Computed values

Q: What does PBEsol give for Pb4Hg2Se5Te [P-3m1]?
A: The volume per atom is 27.2 Å³/atom.

Q: What does PET-MAD-S 1.6 (machine-learned potential) give for Ca2AuO2I [R-3m, rhombohedral]?
A: The G_Hill is 23.77 GPa, the modulus of elasticity (Hill average) is 62.65 GPa, the C11 is 99.56 GPa, the C12 is 43.69 GPa, the C13 is 30.81 GPa and the C33 is 106.7 GPa.

Q: What does HSE06 give for BaPt2As [I-42d, tetragonal] (pressure: 1.5 GPa)?
A: The computed band gap is 0.00 eV.

Q: What does TM give for Co2FeSn [P4/mmm]?
A: The density of states within about 0.2 eV of the Fermi energy is 0.449 states/eV per atom, the Fermi-surface average of vF is 4.145 10⁵ m/s, the spin polarization around the Fermi energy is -13.75 % and the maximum local spin moment is 2.922 μB.

Task: estimate the WC result for IrPdCuGa [F-43m].
Answer: density of states within about 0.2 eV of the Fermi energy 0.361 states/eV per atom and Fermi-surface average of vF 5.561 10⁵ m/s

Task: estimate the LDA result for Ba2Au3Ga [Pmm2, orthorhombic].
Answer: volume per atom 26.4 Å³/atom

Q: What does HISS give for chalcopyrite CuAlS2 [I-42d] (+1.5% biaxial strain in the (110) plane)?
A: The computed band gap is 3.77 eV.
When unstrained CuAlS2 (I-42d) is measured, the band gap is 3.45 eV.

Q: What does r2SCAN give for Au3AgZn2 [P4/mmm, tetragonal]?
A: The formation energy is -0.18 eV/atom.

Task: estimate the HSE06 result for Zr2Fe2Al [Immm, orthorhombic] (uniaxial strain ∥ [100]: +3%, transverse dimensions constant).
Answer: computed band gap 0.00 eV

Q: What does PBEsol give for BaAgO2 [P4/mmm, tetragonal]?
A: The density of states within about 0.2 eV of the Fermi energy is 0.166 states/eV per atom and the Fermi-surface average of vF is 7.953 10⁵ m/s.

Task: estimate the PBEsol result for AgCuBi [I4mm] (on the lattice of AgCuIn) (remark: doubtful: differences from other cells or methods may come from unequal k-meshes, smearings or other settings).
Answer: lowest zone-center optical phonon frequency (negative if imaginary) 98.99 cm⁻¹

Q: What does DSH+SOC give for CuC2NH2Br [P-1, triclinic]?
A: The computed lowest direct band-gap energy E_dir is 3.874 eV.

Task: estimate the PBEsol result for CdHg3ZnTe5 [Imm2, orthorhombic] (pressure: 2 GPa).
Answer: computed band gap 0.00 eV

Task: estimate the PET-MAD-S 1.6 (machine-learned potential) result for Ag2HgSiSe4 [I-42m, tetragonal] (strained +4.5% in shear between [110] and [001]).
Answer: total energy per atom referenced to zero strain 3.187 meV per atom and shearing stress (τ) 0.830 GPa

Task: estimate the HSE06 result for PdNiO2 [R-3m] (remark: without LO-TO splitting).
Answer: maximum zone-center phonon frequency (no LO-TO splitting) 644 cm⁻¹

Task: estimate the HSEsol result for MnPt2Ga [Fm-3m].
Answer: computed band gap 0.00 eV

Task: estimate the r2SCAN+SOC result for Al3BN2As2 [P3m1].
Answer: formation energy -0.61 eV/atom

Task: estimate the PBEsol result for HfNb2 [Cmcm, orthorhombic] (fixed TiNb2 cell).
Answer: lowest zone-center optical phonon frequency (negative if imaginary) 81.73 cm⁻¹

Task: estimate the r2SCAN+SOC result for Rb2AuBr [Cmcm, orthorhombic].
Answer: electron band mass 0.63 mₑ

Task: estimate the PBEsol+DMFT result for ScFeO3 [Amm2, orthorhombic] (fixed TiFeO3 cell).
Answer: largest long-lived d-shell local moment in the paramagnetic state 4.592 μB and maximum instantaneous local moment of a d shell 4.629 μB

Q: What does HISS give for orthorhombic perovskite strontium zirconium trioxide [Pnma, orthorhombic] (strained +6.75% in shear between [010] and [100])?
A: The computed band gap is 5.93 eV.

Task: estimate the PBEsol result for Hg7S5SeTe [R3m].
Answer: ρ_calc 9.743 g cm⁻³, average distance from each atom to its closest neighbor 2.747 Å, cell length a 3.916 Å, unit-cell parameter c 68.20 Å and mean distance between the Hg site and its first-shell neighbors 2.765 Å

Q: What does SevenNet-l3i5 (machine-learned potential) give for lead monotelluride (PbTe) [P63/mmc, hexagonal] (-0.8% [11-20] uniaxial strain)?
A: The volume per atom is 35.4 Å³/atom.
As measured, unstrained PbTe (Fm-3m) has a volume of 33.36 Å³/atom (120 K, diffraction).

Task: estimate the r2SCAN+rVV10 result for In2Al3Sb4As [R3m, rhombohedral].
Answer: computed band gap 0.27 eV